First-principles data

Within r²SCAN+rVV10, RbNbCl6 (R-3) is found to have a crystal density of 3.03 g/cm³, an energy above the convex hull of competing phases of 7 meV atom⁻¹ and a cohesive energy of 3.75 eV per atom. Sb2O3 (#45) was studied in r²SCAN, where its net magnetic moment μ equals 0.00 μB per atom. Within HSE06, of the electrons alone, at long wavelengths, CaPbF4 (#227) is found to have a birefringence of 0.000 and a refractive index (RI) of 1.609. MnCoAs2 (P-3m1) was studied in r²SCAN, where its √⟨v_F²⟩ equals 6.62 10⁵ m/s. KInCl4 (#62) (ISPIN = 1) was studied in r²SCAN, where its cell volume per atom equals 32.6 Å³ per atom. Within r²SCAN, Au4SnSb3 (Imm2) is found to have a formation enthalpy of -0.03 eV per atom. Within r²SCAN, CsAg (Fm-3m) is found to have a cell volume per atom of 54.9 Å³ per atom. Within r²SCAN+rVV10 with independent particles and r²SCAN+rVV10's gap, where absorption reaches 1 per μm, Pd2SCl2 (I41/amd) (remark: by direct transitions alone, 0.29 eV above the indirect gap) is found to have an E(α = 1 μm⁻¹) of 1.36 eV. Hf2Cl7 (C2) was studied in r²SCAN, of the electrons alone, at long wavelengths, where its refractive index (RI) equals 1.939 and its birefringence equals 0.705. MgPd2Cd2 (I4/mmm) was studied in r²SCAN, where its formation enthalpy equals -0.47 eV per atom. Within r²SCAN, Sr3SnS4 (R3m) is found to have an electronic dielectric permittivity εel (r2SCAN meta-GGA) of 6.07. orthorhombic PdS2 (#61) was studied in HSE, where its computed minimum direct band gap equals 1.73 eV. Within r²SCAN+rVV10, CsSnBrCl2 (#14) is found to have a formation enthalpy of -1.60 eV per atom. Within DFT-LDA, Mo2ReAlSi5 (#42) is found to have a TDDFT absorption depth at 30.4 nm of 22.8 nm, a TDDFT absorption depth at 58.4 nm of 15.6 nm, a reflectance at a wavelength of 30.4 nm from time-dependent density functional theory of 0.45 % and a reflectance at a wavelength of 58.4 nm from time-dependent density functional theory of 37.2 %. Within GGA-PBEsol, Ir3Pd3Pt4H2 (#115) is found to have a lowest zone-center optical phonon frequency of 35 cm⁻¹ and an ω_max(Γ) without LO-TO splitting of 1238 cm⁻¹. Within r²SCAN, TiNb2Au2 (#107) is found to have a crystal density of 11.96 g/cm³, an energy above the convex hull of competing phases of 29 meV atom⁻¹, a cohesive energy of 5.15 eV per atom and a total DOS at the Fermi energy of 0.55 per eV per atom. Within GGA-PBEsol, LiRuAs (P4/nmm) is found to have a square-wire resistivity ρ (w = 8 nm, T = 300 K) of 30.0 μΩ cm. NbHTe2 (R3m) was studied in r²SCAN+rVV10, where its conduction-band density of states effective mass equals 1.65 mₑ, its electron effective mass in the lightest direction equals 0.50 mₑ, its electron effective mass in the heaviest direction equals 0.50 mₑ, its energy of the next band above the CBM at the same k-point, relative to the CBM equals 1.12 eV, its hole density-of-states effective mass equals 1.92 mₑ and its smallest principal effective mass of holes equals 0.46 mₑ. Within HSE, NaYTe2 (R-3m) is found to have a computed minimum direct band gap of 2.98 eV, a crystal density of 4.81 g/cm³ and an energy above the convex hull of competing phases of -96 meV atom⁻¹. Within a learned potential, on a structure that the potential relaxed and DFT didn't, TaNI2 (#44) is found to have a mean atomic volume of the structure optimised with a machine-learned potential and not with DFT of 27.48 Å³ per atom, a MLIP formation energy (MLIP-relaxed structure, no DFT relaxation) of -0.356 eV per atom and a ΔE_MLIP vs. competing phases (MLIP-relaxed, not DFT-relaxed) of 383 meV atom⁻¹. Within GGA-PBEsol, Ba2Cd2I (#194) is found to have an intrinsic resistivity at 300 K of 52.4 μΩ cm. Within r²SCAN+rVV10, In2MoS2 (#187) is found to have a cell volume per atom of 21.2 Å³ per atom. TiN (#194) was studied in anisotropic Eliashberg theory in PBEsol, where its superconducting transition temperature from anisotropic Eliashberg theory equals 4.3 K. When TiN (Fm-3m) is measured, the superconducting temperature is 4.86 K. Th3Sb2Te (I4/mmm) was studied in r²SCAN+rVV10, where its net magnetic moment μ equals 0.00 μB per atom. Within r²SCAN, LuHfN2 (#141) is found to have a formation enthalpy of -2.00 eV per atom. Within Pollmann-Büttner model on r²SCAN+rVV10, with the ions' screening, 2H-PbI2 is found to have an Eb (direct exciton, electronic + ionic screening) of 0.0546 eV and a direct-exciton radius r_exc including lattice polarization of 12.7 Å. Within strained cells' stresses (r²SCAN+rVV10), NaSbTe2 (#166) (temperature: 300, carriers: holes, doping: 19) is found to have a longitudinal modulus used as AMSET input of 60 GPa. Cs2PoO3 (P21/c) (temperature: 300) was studied in Boltzmann equation in r²SCAN, where its average lattice thermal conductivity at room temperature (r2SCAN) equals 0.67 W m⁻¹ K⁻¹, its smallest principal value of the lattice thermal conductivity tensor at room temperature from the Boltzmann transport equation with r²SCAN equals 0.51 W m⁻¹ K⁻¹, its ratio of maximum to minimum directional lattice thermal conductivity at room temperature from the Boltzmann transport equation with the r2SCAN functional equals 1.51, its mean relative phonon linewidth at room temperature (BTE, r2SCAN) equals 5.8 % and its Wigner coherence term as a fraction of the total lattice thermal conductivity at room temperature (r2SCAN, Boltzmann transport) equals 30 %. FeP4 (#14) was studied in GGA-PBE, where its cell volume per atom equals 14.3 Å³ per atom. Measurements on FeP4 (C2221) find a volume of 14.13 Å³/atom (diffraction). Ba8Hf7TiO24 (Amm2) was studied in r²SCAN (remark: without LO-TO splitting), where its highest optical phonon frequency at Γ equals 733 cm⁻¹. Within r²SCAN, Bi2ScGaO6 (#146) is found to have a crystal density of 8.07 g/cm³ and a cohesive energy of 4.94 eV per atom. HfNbMo4 (P4/mmm) was studied in GGA-PBEsol, where its intrinsic resistivity at 300 K equals 5.8 μΩ cm.